Simulation summary

According to rVV10, HfZrSnS6 (R3) has a formation energy from the elements of -1.24 eV/atom. According to r²SCAN, RbCuS (P6_3/mmc) has a direction-averaged hole mass mh (harmonic mean) of 0.319 m0. According to PET-OMAD-S (machine-learned potential), TaW3 (Immm) ((001)-plane biaxial strain: +1%) (remark: without LO-TO splitting) has a highest-frequency Γ mode without LO–TO splitting of 206 cm^-1. At the GGA-PBEsol level, Mn5S4Se (Cm) (remark: not the ground state) shows a formation energy from the elements of -0.32 eV/atom. According to vdW-DF3-opt2, RuPt (P4/mmm) (remark: without LO-TO splitting) has a highest-frequency Γ mode without LO–TO splitting of 209 cm^-1. At the HSE level, Cu2HgSnS2Se2 (C2) shows a calculated Eg of 0.61 eV. At the GGA-PBEsol level, Sr2PCl (R-3m) shows a formation energy from the elements of -1.70 eV/atom. At the r²SCAN level, CdScS2 (R-3m) (lattice parameters set to MgScS2 values) shows an electronic density of states near the Fermi level (within about 0.2 eV) of 0.616 states/eV per atom, an avg. Fermi velocity vF of 2.837 10⁵ m/s, a ħω_p (directional average) of 3.041 eV, a ħω_p,ab of 3.119 eV, an intraband plasma energy for polarisation parallel to the c axis of 2.878 eV and a product of resistivity and electron mean free path, averaged over directions of 17.20 10⁻¹⁶ Ω m². At the HSE level, TiVTa2O8 (Imm2) shows a compression modulus of 196 GPa. At the r²SCAN level, Sr4O3 (P-43m) shows a calculated Eg of 0.62 eV. At the GGA-PBEsol level, BaLaAgS3 (Cmcm) (uniaxial [001] strain of +1.5%) shows a strain-induced change in total energy of 1.309 meV/atom and a uniaxial stress σ (positive in tension) of 1.100 GPa. At the GW (G0W0@PBE) level, ScAgO2 (P63/mmc) shows a calculated Eg (direct) of 4.003 eV. According to GGA-PBEsol, CoNi (Pm-3m) has a formation energy from the elements of 0.17 eV/atom. According to WC, LuCuOS (Cmme) has a calculated Eg of 0.96 eV. At the r2SCAN+SOC level, PtTe5 (P2/m) (+3.38% [010]/[100] shear strain) shows an electronic density of states near the Fermi level (within about 0.2 eV) of 0.235 states/eV per atom, a strain-induced change in total energy of 3.535 meV/atom and a shear stress of 1.101 GPa. According to BKS (force field), rutile-type SiO2 (uniaxial [100] strain of -1%) has a mean atomic volume of 7.6 A^3/atom. In the lab, unstrained SiO2 (P42/mnm) shows a volume of 7.77 Å³/atom (diffraction).